First-principles data

HSE06 predicts that PrNi2SiGe (Cmcm) (remark: not the ground state) has a magnetization M of 0.43 Bohr magnetons per atom.

r²SCAN gives HgCd3O4 (Pmmm) (-1.5% uniaxial strain along [010]) an E$_{strain}$ of 1.131 meV atom⁻¹ and a uniaxial normal stress (compression negative) of -1.812 GPa.

r²SCAN predicts that CrC (Fm-3m) has a DOS near E$_{F}$ (about ±0.4 eV) of 0.555 states/eV per atom, a degree of spin polarisation around E$_{F}$ of 76.17 % and a largest local magnetic moment (spin contribution) of 2.009 μ_B.

HLE17 gives Ba$_{2}$MgS$_{2}$Br$_{2}$ (I4/mmm, tetragonal) an electron band mass of 0.67 mₑ.

PBEsol predicts that VPd$_{2}$Cu (P4/mmm, tetragonal) has a formation enthalpy of -0.20 eV per atom.

HSE06 predicts that ordered HfAuIn$_{0.25}$Ga$_{0.75}$ (P$\bar{4}$3m, cubic) (at 4 GPa) (remark: without LO-TO splitting) has an ω$_{max}$(Γ) of 204 cm⁻¹.

HSEsol gives Zr$_{2}$S (P6$_{3}$/mmc, hexagonal) (-1.5% axial strain in the [0001] direction) an atomic volume of 19.6 A^3/atom.

PBEsol gives Li$_{2}$GeSe$_{3}$ (Cc, monoclinic) (remark: doubtful) an electron band mass of 0.35 mₑ.

PBEsol gives VN$_{2}$F$_{4}$ (P$\bar{1}$, triclinic) (remark: doubtful) an electron band mass of 8.91 mₑ.

r²SCAN gives ordered In$_{0.2}$Ga$_{0.6}$Al$_{0.2}$As (Imm2, orthorhombic) a crystallographic density D$_{x}$ of 5.048 g/cm³, an average nearest-neighbor distance ⟨d$_{NN}$⟩ of 2.478 Å, an a of 4.068 Å, a lattice parameter b of 4.069 Å, a length of lattice vector c of 28.84 Å and an average As-site bond length (4 nearest neighbors) of 2.495 Å.

r²SCAN+SOC gives CuZrGe (I4/mmm, tetragonal) (using the CuTiGe cell parameters) a DOS near E$_{F}$ (about ±0.2 eV) of 0.261 states/eV per atom.

r²SCAN gives BaSr$_{4}$N$_{2}$Se$_{2}$ (C2/m, monoclinic) (remark: doubtful: two programs disagree under PBEsol) a length of lattice vector c of 8.097 Å.

LDA gives cubic CsO$_{4}$Cl (F$\bar{4}$3m, cubic) a formation enthalpy of -1.02 eV per atom. In the lab, CsO4Cl (Pnma) shows a formation enthalpy of -443.1 kJ/mol (298 K).

PBEsol gives InAl5AsSb5 (P3m1) (at 1.5 GPa) (remark: without LO-TO splitting) an ω$_{max}$(Γ) of 364 cm⁻¹.

r²SCAN+SOC gives BaRhAu$_{2}$ (R$\bar{3}$m, rhombohedral) a DOS near E$_{F}$ (about ±0.2 eV) of 0.616 states/eV per atom and a ⟨v$_{F}$⟩ of 4.642 10⁵ m/s.

HSE06 gives CaCd$_{5}$As$_{4}$ (P$\bar{3}$m1, trigonal) (remark: doubtful: it includes the strain energy of another functional's geometry) a formation enthalpy of -0.41 eV per atom.

PET-OMat-S (machine-learned potential) gives MgY$_{2}$In (Immm, orthorhombic) an atomic volume of 26.6 A^3/atom.

HSE06 gives ordered MgSi$_{0.5}$Ge$_{0.5}$P$_{0.5}$Sb$_{1.5}$ (P1, triclinic) (remark: doubtful) an electron band mass of 0.38 mₑ.

BEEF-vdW gives indium antimonide-I (+2.4% axial strain in the [001] direction) an atomic volume of 37.7 A^3/atom. In the lab, unstrained InSb (F-43m) shows a volume of 33.85 Å³/atom (diffraction).

HSEsol gives Cs$_{2}$KCuF$_{6}$ double perovskite a largest local magnetic moment (spin contribution) of 1.298 μ_B.

r²SCAN predicts that vanadium pentasulfide (V$_{2}$S$_{5}$) (C2/c, monoclinic) (using the Ta$_{2}$S$_{5}$ cell parameters) has a lowest q = 0 optical phonon frequency ν$_{opt}$ (minus sign if imaginary) of 57.03 cm⁻¹.

LDA gives RbInI2 (C2/c) (remark: doubtful) a formation enthalpy of -1.24 eV per atom.

PET-OMat-S (machine-learned potential) predicts that Sr2CdIn3 (Cm) has an atomic volume of 30.4 A^3/atom.

PBEsol predicts that TiBaN₂ (P4/nmm, no. 129) has a bulk modulus B$_{0}$ of 114 GPa.